Computed values

In the lab, CuInO2 (R-3m) shows a = 3.29, c = 17.39 Å (3-layer polytype, powder). When delafossite CuInO2 [R-3m] is calculated with GGA-PBEsol, the cell length a is 3.295 Å and the unit-cell edge length c is 17.27 Å. When a sheet of SrFI [P4/nmm] (1 layer) is calculated with PBE+D3, the average electron effective mass is 0.38 m0. We ran HSE06 hybrid DFT on the (0 1 0) monoclinic TiSiN2O surface [Cc, monoclinic] (11.6 Å film) and found that its E_vac − E_CBM is 2.96 eV. When a (11-20) slab of rhombohedral LiBiO3 (lithium bismuthate) [R-3c, rhombohedral] (10.9 Å film) is calculated with HSE06@PBE, the E_vac − E_CBM is 7.61 eV.